AlGaN2 (R3m) (-1% biaxial strain in the (10-10) plane) was studied in r2SCAN+rVV10, where its calculated smallest direct gap equals 3.095 eV. YO2 (C2/m) (on the lattice of LaO2) was studied in HSE, where its calculated smallest direct gap equals 5.389 eV. Within r²SCAN, RbHS (Cmcm) (at 3 GPa, started as Cmcm) is found to have a calculated smallest direct gap of 3.856 eV. Ba2Ag2S2Se (C2/m) (+3% biaxial strain in the (001) plane) was studied in GGA-PBEsol, where its calculated smallest direct gap equals 1.093 eV. Within PBE0, HgZn5Se6 (P3m1) is found to have a calculated smallest direct gap of 1.964 eV. Within rSCAN, LiCdSeCl (R3m) is found to have a calculated smallest direct gap of 1.972 eV. B1 CdSe (+1% biaxial strain in the (001) plane) was studied in HSE12 (remark: doubtful), where its calculated smallest direct gap equals 1.998 eV. When unstrained CdSe (wurtzite, P63mc) is measured, the band gap is 1.73 eV. Within GGA-PBEsol, ScLiCs2Cl6 (Fm-3m) (at 1 GPa) is found to have a calculated smallest direct gap of 3.804 eV. YCuHfS4 (Imma) was studied in PBE0+SOC, where its calculated smallest direct gap equals 1.653 eV. Within HISS, wurtzite BP (-3.6% uniaxial strain along [0001], other dimensions held) is found to have a calculated smallest direct gap of 3.838 eV. When BP (F-43m) is measured, the smallest direct gap is 4.25 eV (film, photo- and electroreflectance). HfZr4S3Se7 (P3m1) was studied in HSE12s, where its calculated smallest direct gap equals 1.685 eV. Within HSE, InCdGaF6 (P312) (+3.6% biaxial strain in the (0001) plane, other dimensions held) is found to have a calculated smallest direct gap of 4.123 eV. cubic ThO2 (at 12 GPa) was studied in HSE, where its calculated smallest direct gap equals 6.316 eV. As measured, ThO2 (Fm-3m) at ambient pressure has an optical gap of 6.0 eV (approximate value). Within HSE03, ScInS2 (R-3m) is found to have a calculated smallest direct gap of 2.022 eV and an energy relative to the R3m structure of -6.27 meV/atom. Within GW (G0W0@r2SCAN), CdMg3Se4 (R-3m) is found to have a calculated smallest direct gap of 2.618 eV. Sr2BaO3 (Immm) was studied in HSE, where its calculated smallest direct gap equals 3.763 eV.